MgCu₂ [#194] by r²SCAN+D3(BJ)-ATM → volume 13.8 A^3/atom; vs measured: MgCu2 (Fd-3m): volume = 14.42 Å³/atom (diffraction)
Ti₃C₂Si MAX phase, chromium-on-titanium substitution (3-fold site), 1 in 24 by r2SCAN → substitution energy E_sub 1.99 eV
La₂PdCu₃As₄ [#115], yttrium-on-lanthanum substitution, 1 in 8 by r2SCAN → length of lattice vector a 4.331 Å, unit cell dimension c 9.893 Å, average bond length at the dopant site (18 nearest neighbors) 3.315 Å, per-atom volume change ΔV/V_0 -0.739 %
YBiO₂F₂ [#115], neutral yttrium on the bismuth site, 24-atom cell by vdW-DF2 → calculated largest E_g near the Fermi energy 3.032 eV, calculated energy of the lowest unoccupied state relative to the highest occupied state 3.032 eV
Y₆RhTe₂ [#157], sulfur-on-tellurium substitution, 1 in 6 by PBEsol → substitution energy E_sub -0.17 eV
CsSnBi [P63mc] by LAK (remark: doubtful: it includes the strain energy of another functional's geometry) → ΔH_f -0.33 eV/atom
W₂NiB₂(010) slab [#71], 4.5 Å film by r2SCAN (remark: doubtful) → density of states N(E) averaged over approximately E_F ± 0.2 eV 0.163 states/eV per atom
MgAu₆Zn₅ [#71] by HISS → calculated band gap 0.00 eV
Sn₂Si₂CGe₃ [#35], phosphorus-on-carbon substitution (next to 4 Sn), 25% P by optB88-vdW → density of states N(E) averaged over approximately E_F ± 0.4 eV 0.108 states/eV per atom
Co₄NiCu₃ [#166], neutral nickel on the copper site, 32-atom cell by PBEsol → density of states N(E) averaged over approximately E_F ± 0.4 eV 1.109 states/eV per atom, spin polarisation of the electronic states near the Fermi level -66.53 %, total spin moment per cell 27.94 μB, highest spin moment of any atom 1.639 μB
Y₂ScAs₂ [#127] by HSEsol → density of states N(E) averaged over approximately E_F ± 0.4 eV 0.573 states/eV per atom
La₃Zn₈In₃ [#12] by r2SCAN → density of states N(E) averaged over approximately E_F ± 0.4 eV 0.484 states/eV per atom
orthorhombic MgGeN2 [Pna21], Co substituting for Ge, 25% Co by PBEsol+SOC → total spin moment per cell 1.007 μB, highest spin moment of any atom 0.789 μB, maximum absolute local orbital moment 0.014 μB
Pt₃Zn₂(10-11) slab [#166], 7.3 Å film by r2SCAN → density of states N(E) averaged over approximately E_F ± 0.2 eV 0.525 states/eV per atom
Hf2NbMoC4 [R3m], (11-20) surface, 6.4 Å film by HSE06 → electron work function 3.61 eV
Mg₄MnSTe₄(100) slab [#82], 19.7 Å film by HISS → electron affinity χ 3.79 eV
LaYSc₂O₆ [#31], neutral oxygen vacancy defect (site 4 of 4), 40-atom cell, from the pure elements by r2SCAN → defect formation enthalpy ΔH_f 6.99 eV
CrFeSi(110) slab [#216], 16.8 Å film by r2SCAN → surface energy γ 3.00 J m-2
Ca₄Ta₄SO₁₃ [#1], close pair by sX-LDA (remark: doubtful: it includes the strain energy of another functional's geometry) → pair interaction energy (negative = attractive) -0.635 eV
Y₆CSe₅ [#12], neutral selenium interstitial, 36-atom cell by HSE06 → density of states N(E) averaged over approximately E_F ± 0.4 eV 0.282 states/eV per atom
MnPd₂O₆ [#162] by r²SCAN+rVV10 → length of lattice vector a 5.163 Å, unit cell dimension c 4.269 Å
ScBiS₂ [#15] by LDA → density of states N(E) averaged over approximately E_F ± 0.4 eV 0.151 states/eV per atom
K₂HOBr(100) slab [#11], 19.0 Å film by r2SCAN → separation of the film's two opposite outermost atomic planes 16.62 Å, shortest interatomic distance d_min 0.968 Å
gallium selenide (GaSe), arsenic-on-selenium substitution in a sheet, 1 in 18 by PBE0@PBE → electron affinity χ 4.88 eV
InGaSe₂ [#187], lead-on-gallium substitution (next to 1 In and 3 Se), 1 in 12 by HISS (remark: doubtful) → calculated largest E_g near the Fermi energy 0.289 eV, total spin moment per cell 1 μB
Fe7Ni3, (100) film, about 13 Å thick ({110} on the underlying cubic axes), with Co for the outermost Fe by PBEsol → density of states N(E) averaged over approximately E_F ± 0.2 eV 1.137 states/eV per atom, spin polarisation of the electronic states near the Fermi level -34.47 %, highest spin moment of any atom 2.517 μB
CaZn₃Al [#107], nickel-on-zinc substitution (4-fold site), 1 in 15 by r2SCAN → length of lattice vector a 4.239 Å, unit cell dimension c 10.46 Å, average bond length at the dopant site (4 nearest neighbors) 2.412 Å, per-atom volume change ΔV/V_0 -1.281 %
Hf5SnSb2 [C2/c] by PBEsol → density of states N(E) averaged over approximately E_F ± 0.4 eV 0.711 states/eV per atom
LaAg₅ [#216], neutral lanthanum on the silver site (16-fold site), 24-atom cell by r2SCAN → average outward relaxation of the first-neighbor shell around the defect 0.037 Å, maximum host-atom displacement Δr_max 0.121 Å
Nb₁₀Ga₆C [#162], tin-on-gallium substitution, 1 in 12 by PET-OMAD-S (machine-learned potential) → substitution energy E_sub 0.58 eV
Hf₂Pt₂S₃Se₅ [#8], sheet, 1 layer by LDA (remark: doubtful) → electron affinity χ 5.15 eV
Sc₄PtNi₂Au(11-20) slab [#166], 11.4 Å film by HSE06 → density of states N(E) averaged over approximately E_F ± 0.2 eV 0.520 states/eV per atom